With HSEsol, we obtain for a tellurium atom occupying an arsenic lattice site (Te<sub>As</sub>) in Al<sub>3</sub>P<sub>2</sub>As in P3m1, no. 156 (1-in-4 replacement) a calculated maximum gap around the Fermi energy of 1.567 eV and a calculated E<sub>LUMO</sub> − E<sub>HOMO</sub> of 0.000 eV. With DFT-PBE, we obtain for the neutral sulfur vacancy (V<sub>S</sub>) in chalcopyrite AGS (supercell size: 32 atoms) a calculated maximum gap around the Fermi energy of 0.956 eV and a calculated E<sub>LUMO</sub> − E<sub>HOMO</sub> of 0.956 eV. Experimentally, undoped AgGaS2 (I-42d) has a band gap of 2.62 eV (298 K). Calculations on Sn3S5Se in P3m1 with HSE06@PBE yield a calculated maximum gap around the Fermi energy of 1.464 eV and a calculated E<sub>LUMO</sub> − E<sub>HOMO</sub> of 1.464 eV. Calculations on the neutral oxygen vacancy (V<sub>O</sub>) in akimotoite (magnesium metasilicate) (supercell size: 40 atoms) with DFT (LDA) yield a calculated maximum gap around the Fermi energy of 3.925 eV and a calculated E<sub>LUMO</sub> − E<sub>HOMO</sub> of 3.925 eV. In experiments on undoped MgSiO3 (enstatite, Pbca), the band gap is 8.8 eV (300 K, normal-incidence specular reflectance). Calculations on a neutral aluminum interstitial (Al<sub>i</sub>) in GaAl<sub>5</sub>N<sub>6</sub> in Cm, no. 8 (supercell size: 36 atoms) with HSE06@PBE yield a calculated maximum gap around the Fermi energy of 1.476 eV, a calculated E<sub>LUMO</sub> − E<sub>HOMO</sub> of 1.134 eV, a net spin magnetisation per cell of 1 μ_B and a highest spin moment of any atom of 0.116 μ_B. With HSE06@PBE, we obtain for a neutral Te vacancy (next to 1 Cd and 3 Hg) in CdHgZnTe3 in P3m1 (24-atom cell) a calculated maximum gap around the Fermi energy of 1.532 eV and a calculated E<sub>LUMO</sub> − E<sub>HOMO</sub> of 1.532 eV. With DFT-PBEsol, we obtain for a neutral H interstitial in Ga2AlN3 in P63mc (48-atom cell) a calculated maximum gap around the Fermi energy of 2.273 eV and a calculated E<sub>LUMO</sub> − E<sub>HOMO</sub> of 0.000 eV. As measured, Ga2AlN3 (alloy, P63mc) has a band gap of 4.09 eV (film, photoluminescence peak). With DFT-PBE, we obtain for As substituting for Te in CdZn3S2Te2 in Cmm2 (12.5% As) a calculated maximum gap around the Fermi energy of 0.570 eV and a calculated E<sub>LUMO</sub> − E<sub>HOMO</sub> of 0.000 eV. With PBE+D3, we obtain for Li5SbO5 in C2/m a calculated maximum gap around the Fermi energy of 3.034 eV and a calculated E<sub>LUMO</sub> − E<sub>HOMO</sub> of 3.034 eV. Calculations on an aluminum atom occupying a silicon lattice site (Al<sub>Si</sub>) (site 2 of 2) in SnGeSiN<sub>4</sub> in Pm, no. 6 (1-in-4 replacement) with PBE+D3(BJ) (remark: doubtful) yield a calculated maximum gap around the Fermi energy of 1.818 eV. With WC, we obtain for anatase titania a calculated maximum gap around the Fermi energy of 2.087 eV and a calculated E<sub>LUMO</sub> − E<sub>HOMO</sub> of 2.087 eV. Experimentally, it has a band gap of 3.2 eV (anatase, bulk). With HSE06@PBE, we obtain for a neutral oxygen interstitial (O<sub>i</sub>) in ordered Hf<sub>0.5</sub>Zr<sub>0.5</sub>O<sub>2</sub> in P-4m2, no. 115 (supercell size: 48 atoms) a calculated maximum gap around the Fermi energy of 6.272 eV and a calculated E<sub>LUMO</sub> − E<sub>HOMO</sub> of 6.272 eV. With PBEsol+D3(BJ), we obtain for a silicon atom occupying a bismuth lattice site (Si<sub>Bi</sub>) in a sheet of BiSbTe<sub>3</sub> (dopant: Si, 12.5%) a calculated maximum gap around the Fermi energy of 0.432 eV and a calculated E<sub>LUMO</sub> − E<sub>HOMO</sub> of 0.000 eV. Calculations on an aluminum atom occupying a silicon lattice site (Al<sub>Si</sub>) (next to 3 Ge and 1 Si) in ordered Ge<sub>0.4</sub>Si<sub>0.6</sub> in P-1, no. 2 (1-in-18 replacement) with DFT-PBE yield a calculated maximum gap around the Fermi energy of 0.380 eV and a calculated E<sub>LUMO</sub> − E<sub>HOMO</sub> of 0.000 eV. With HSE06@PBE, we obtain for tantalum(V) oxide in C2/m, no. 12 a calculated maximum gap around the Fermi energy of 5.014 eV and a calculated E<sub>LUMO</sub> − E<sub>HOMO</sub> of 5.014 eV. As measured, Ta2O5 (phase not stated) has a band gap of 4.0 eV (approximate). Calculations on a neutral Zr vacancy (next to 5 S and 1 Se) in Zr2Sn2S7Se in Cm (24-atom cell) with DFT-PBE yield a calculated maximum gap around the Fermi energy of 0.697 eV and a calculated E<sub>LUMO</sub> − E<sub>HOMO</sub> of 0.697 eV.